Simulation summary

When Co3 Cr2 O18 V4 (P-1) is calculated with PBE+U, the atomic volume is 11 Å3/atom.
When Ge2 Nb1 Si2 Ti1 (F222) is calculated with PET-OMAD-S (machine-learned potential), the wavenumber of the lowest-lying optical phonon at the Brillouin zone centre (negative if imaginary) is 136.6 cm^-1.
We ran r2SCAN meta-GGA on alpha-Li2O (+0.8% biaxial strain in the (111) plane) and found that its atomic volume is 8 Å3/atom. In the lab, unstrained Li2O (Fm-3m) shows a volume of 8.26 Å³/atom (diffraction).
We ran DFT-LDA on Br2 Mo1 O2 (Cc) (remark: doubtful) and found that its electron band mass is 0.58 m0.
We ran TPSS on LaSnAlTiO6 (F-43m) (-3.6% uniaxial strain along [001]) and found that its atomic volume is 11 Å3/atom.
When Cu1 F4 Sb1 (Cmmm) (at 12 GPa) is calculated with RPBE (remark: doubtful), the DOS within ~0.2 eV of E_F is 0.562 states/eV per atom.
When C2 Ta1 V1 (P-6m2) (+2% uniaxial strain along [0001]) is calculated with DFT-LDA (remark: doubtful), the mean Fermi speed is 3.551 10⁵ m/s.
When chalcopyrite LiInSe2 (I-42d) is calculated with PET-OMat-S (machine-learned potential), the C44 is 19.70 GPa, the Hill-averaged Poisson ratio is 0.310, the longitudinal wave speed c_L in a polycrystal is 3.371 km/s, the polycrystalline transverse sound velocity is 1.768 km/s and the θ_D^el is 196.1 K. As measured, LiInSe2 (Pna21) has a Debye temperature of 265 K (calorimetric, adiabatic microcalorimetry from 2 K).
We ran r2SCAN+rVV10 on F4 Mn1 Zn1 (P4/mmm) and found that its highest spin moment of any atom is 4.389 μB.
We ran RPBE on Ge1 Hf1 O8 Sn1 Zr1 (I-4) and found that its atomic volume is 11 Å3/atom.
We ran DFT (PBEsol) on C2 Si1 Zr1 (P6_3mc) and found that its atomic volume is 13 Å3/atom.
When In8 S2 Se3 Te3 (P3m1) is calculated with PBE+D3(BJ), the atomic volume is 31 Å3/atom.